Simulation summary

NbP [No. 109], uniaxial strain ∥ [110]: -3%, transverse dimensions constant by hybrid DFT (HSE06) (remark: doubtful: the step to a band edge, which was taken from another method's bands, may not hold here) -> calculated band gap E_g 0.00 eV [measured: unstrained NbP (non-centrosymmetric tetragonal, I41md): band gap 0 eV (metallic, no gap)]
WSiC2 [No. 186], uniaxially strained by +3% along [11-20] by optB88-vdW -> calculated band gap E_g 0.00 eV
NiFe [No. 25] by DFT (LDA) -> calculated band gap E_g 0.00 eV
Hf2ZrTiO8 [P-4m2] by GW (G0W0 from PBE) -> calculated band gap E_g 4.04 eV
Ru2CoCu [No. 47], under biaxial strain of +1.5% in the (001) plane by DFT-PBEsol (remark: doubtful) -> calculated band gap E_g 0.00 eV
Li2TaPO6 [No. 146] by HSE06@PBE -> calculated band gap E_g 5.39 eV
NbPC [No. 166] by rev-vdW-DF2 -> calculated band gap E_g 0.00 eV
MgTiO3 [No. 140] by DFT-PBE -> calculated band gap E_g 2.14 eV [measured: MgTiO3 (geikielite, R-3): band gap 3.7 eV]
V2CN [No. 164], ISPIN = 1 by DFT (LDA) -> calculated band gap E_g 0.00 eV
monoclinic Cu2SnS3, uniaxially strained by -2.4% along [010] by DFT-PBE -> calculated band gap E_g 0.00 eV
Ga2Te5 [No. 87] by DFT-PBE -> calculated band gap E_g 0.99 eV [measured: Ga2Te5 (I4/m): smallest direct gap 1.36 eV (film, optical absorption corrected for scattering)]
InAl2N3 [No. 8], under biaxial strain of +2.4% in the (010) plane by PBE0@PBE -> calculated band gap E_g 3.02 eV
Ta2Ga3 [No. 83] by BLYP -> calculated band gap E_g 0.00 eV
L21 CrMn2Al [No. 225] by DFT-PBEsol (remark: doubtful) -> calculated band gap E_g 0.00 eV
Li4NH [No. 88], under biaxial strain of +1% in the (100) plane by PBE0@PBE -> calculated band gap E_g 3.68 eV
TaNb2C3 [P-6m2], on the lattice of TaNb2N3 by DFT (r2SCAN) -> calculated band gap E_g 0.00 eV